Computed values

According to HISS+SOC, C4 Mo1 Ti2 V4 W1 (Cm) has a N(E) within ~0.4 eV of EF of 0.231 states/eV per atom.
At the TM level, Ba2LaNbO6 (Fm-3m) shows a V/N of 16.4 Å³ per atom. Measurements on Ba2LaNbO6 (C2/m) find a volume of 15.61 Å³/atom (300 K, diffraction).
According to PBEsol, Ni1 O3 Ti1 (R32) (R32 site ordering, fraction of unlike pairs = 88%) (remark: not the ground state; doubtful: two programs disagree under PBEsol) has a magnetic moment per atom of 0.40 μB/atom. Experiment gives Ni1 O3 Ti1 (R-3) a saturation moment per atom of 0.446 μB (in a saturating field, 1.5 K, pulsed-field magnetisation).
At the r2SCAN level, RbHg2ScTe4 (I222) shows a hole effective mass mh* harmonically averaged over directions of 1.636 m_e.
At the PBEsol level, ordered Hf0.125Ti0.875O2 (P1) (uniaxially strained by -1% along [001]) shows a hole effective mass mh* harmonically averaged over directions of 1.555 m_e, an E_strained − E_unstrained of 0.602 meV per atom and a uniaxial stress σ (positive in tension) of -1.584 GPa.
At the r2SCAN level, Zr4Ga3Al (Pmm2) shows a formation enthalpy of -0.67 eV per atom.
According to r2SCAN, Mn3FePd4 (P2/m) (-1% biaxial strain in the (001) plane) has a N(E) within ~0.2 eV of EF of 0.463 states/eV per atom, a spin polarization around the Fermi energy of -49.10 % and a largest local spin magnetic moment μ_spin of 4.041 μ_B.
According to PBEsol, Ag6 Cu2 Zn1 (Fmmm) has a B0 of 127 GPa.
According to HSEsol, hexagonal diamond Si (P63/mmc) has a calculated Eg^dir of 1.657 eV. When Si (phase not stated) is measured, the smallest direct gap is 3.4 eV (4.2 K, at Γ point).
According to LDA, Al3 Rh5 (Cmmm) has a N(E) within ~0.2 eV of EF of 0.660 states/eV per atom.
At the PBEsol level, P5 Sb3 Sc10 Te2 (Amm2) shows a V/N of 21.4 Å³ per atom.
At the HSE06 level, Cd2Mn2SSe3 (P1) shows a CBM effective mass of 0.19 m_e.